First-principles data

TiSiN2O (Cc), -0.5% uniaxial strain along [001] by SevenNet-0 (machine-learned potential) -> mean atomic volume 14.5 A^3/atom
Lu2GaInO6 (P-6m2) by MACE-MPA-0+D3(BJ) (machine-learned potential) -> mean atomic volume 12.8 A^3/atom
TiSiC2 (P-4m2) by r2SCAN+rVV10 -> mean atomic volume 11.7 A^3/atom
Cs2ZrBr3I3 (R3m) by PBEsol -> mean atomic volume 39.3 A^3/atom
Hf2N2S (P63/mmc), -4.5% biaxial strain in the (0001) plane by PBEsol -> mean atomic volume 13.1 A^3/atom
Ag3In2CoO6 (C2/m) by r2SCAN -> mean atomic volume 13.4 A^3/atom
In3Al3P2Sb4 (P3m1), at 0.5 GPa by PBEsol -> mean atomic volume 28.5 A^3/atom
Pt3PdGeSi3 (Pm), -2% uniaxial strain along [100] by LDA -> mean atomic volume 14.8 A^3/atom
Ag2I3 (R-3c), at 3 GPa by LDA (remark: doubtful: it relaxed to a cell whose proportions differ from the given one's by over 8%) -> mean atomic volume 27.4 A^3/atom
Al2Cu (P-3m1), +2.4% biaxial strain in the (0001) plane by CHGNet 0.3.0 (machine-learned potential) -> mean atomic volume 15.2 A^3/atom; vs measured: unstrained Al2Cu (I4/mcm): volume 14.96 Å³/atom (diffraction)
wurtzite mercury telluride, +0.75% biaxial strain in the (11-20) plane by LDA -> mean atomic volume 33.9 A^3/atom; vs measured: unstrained HgTe (F-43m): volume 33.50 Å³/atom (diffraction)
chalcopyrite copper indium diselenide (I-42d) by PBEsol -> mean atomic volume 24.0 A^3/atom; vs measured: volume 24.30 Å³/atom (293 K, diffraction)